Simulation summary

orthorhombic GaN (Pbca) by DFT-HSE06 → theoretical direct gap Eg^dir 3.19 eV, theoretical energy gap including spin-orbit interaction 3.18 eV [observed: GaN (P63mc): band gap 3.39 eV (bulk); GaN (hexagonal, P63mc): band gap 3.4 eV]
monoclinic GdInBr6 (C2) by DFT-HSE06 → theoretical direct gap Eg^dir 3.70 eV, theoretical energy gap including spin-orbit interaction 3.62 eV
orthorhombic perovskite YInO3 by DFT-HSE06 → theoretical direct gap Eg^dir 4.30 eV, theoretical energy gap including spin-orbit interaction 4.30 eV, density 6.49 g/cm³, ΔE vs. competing phases 57 meV per atom [observed: YInO3 (P63cm): band gap 3.8 eV (powder, diffuse reflectance edge)]
trigonal LaSmO3 (P-3m1) by r²SCANh (remark: 4f levels left out) → theoretical direct gap Eg^dir 5.19 eV
Li2CuAlP2 (P-4m2) by DFT-HSE06 → theoretical direct gap Eg^dir 1.81 eV, density 3.08 g/cm³, ΔE vs. competing phases 29 meV per atom
orthorhombic Ga2S3 (Cmc21) by HSEsol → theoretical direct gap Eg^dir 3.35 eV, density 3.64 g/cm³, ΔE vs. competing phases 12 meV per atom [observed: Ga2S3 (Cc): band gap 3.2 eV; Ga2S3 (monoclinic, wurtzite superstructure, Cc): density 3.77 g/cm³]
RuBO3 (R-3c) by DFT-HSE06 → theoretical direct gap Eg^dir 2.33 eV
rhombohedral K2H(CN) (R3m) by DFT-HSE06 → theoretical direct gap Eg^dir 4.77 eV
monoclinic In4Al4Se3S5 (Cc) by DFT-HSE06 → theoretical direct gap Eg^dir 2.24 eV, theoretical energy gap including spin-orbit interaction 2.16 eV
tetragonal La3Bi2Ga3O12 (I41/acd) by DFT-r2SCAN → theoretical direct gap Eg^dir 3.70 eV
hexagonal BiF3 (P63/mmc) by DFT-HSE06 → theoretical direct gap Eg^dir 5.52 eV, theoretical energy gap including spin-orbit interaction 4.50 eV
cubic NaLa3GeSe3 (I4132) by DFT-HSE06 → theoretical direct gap Eg^dir 0.51 eV, theoretical energy gap including spin-orbit interaction 0.38 eV